{"formula": "Al₂InN₃", "sg": "I-4m2, tetragonal", "xc": "DFT-PBE", "electron band mass [m₀]": 0.21}
{"formula": "AlWB MAB phase", "xc": "TPSS", "calculated energy gap [eV]": 0.00}
{"formula": "ordered Sn₀.₂₅Si₀.₇₅", "sg": "Fmm2, orthorhombic", "xc": "DFT-PBEsol", "Hill-averaged shear modulus G_H [GPa]": 34.39, "aggregate Young's modulus Y (VRH) [GPa]": 88.53, "polycrystalline Poisson's ratio ν (Hill average)": 0.287, "H_V (empirical estimate) [GPa]": 5.194, "longitudinal sound speed in the polycrystalline material [km/s]": 5.785, "transverse acoustic velocity v_T in polycrystalline form [km/s]": 3.163}
{"formula": "rock salt SrS", "sg": "Fm-3m, cubic", "case": "-1% axial strain in the [001] direction", "xc": "DFT-PBE", "m_h* (harmonic average over directions) [m₀]": 0.519, "E(ε) − E(0) [meV/atom]": 0.931, "uniaxial stress σ (positive in tension) [GPa]": -1.097}
{"formula": "PbCaLi₂O₄", "sg": "I-42m, tetragonal", "xc": "DFT (LDA)", "remark": "doubtful: it includes the strain energy of another functional's geometry", "enthalpy of formation [eV per atom]": -2.21}
{"formula": "RuNi", "sg": "R-3m", "xc": "DFT-PBE", "basal-plane resistivity scaling figure of merit (ρ_0λ) [10⁻¹⁶ Ω m²]": 4.453, "out-of-plane (c-axis) ρλ product [10⁻¹⁶ Ω m²]": 4.963}
{"formula": "Al₂WNb₃C₂", "sg": "P3m1, trigonal", "xc": "DFT-PBE", "enthalpy of formation [eV per atom]": -0.46}
{"formula": "wurtzite BeSe", "sg": "P63mc", "xc": "PBE+D3(BJ)", "m_h* (harmonic average over directions) [m₀]": 0.443}
{"formula": "zincite (ZnO)", "case": "biaxially strained by +1% in the (0001) plane", "xc": "AM05", "atomic volume [Å³ per atom]": 12.0, "observed": "unstrained ZnO (P63mc): volume = 11.90 Å³/atom (293 K, diffraction)"}
{"formula": "hcp Li", "sg": "P6₃/mmc, hexagonal", "case": "-3% axial strain in the [0001] direction", "xc": "DFT-r2SCAN", "atomic volume [Å³ per atom]": 20.7, "observed": "unstrained Li (P63/mmc): volume = 21.34 Å³/atom (78 K, diffraction)"}
{"formula": "B2 InLa", "xc": "DFT-PBEsol", "bulk modulus K [GPa]": 54}
{"formula": "InNb₃", "sg": "Pm-3n, cubic", "xc": "revPBE", "calculated energy gap [eV]": 0.00, "observed": "band gap = 0 eV (a metal, no gap)"}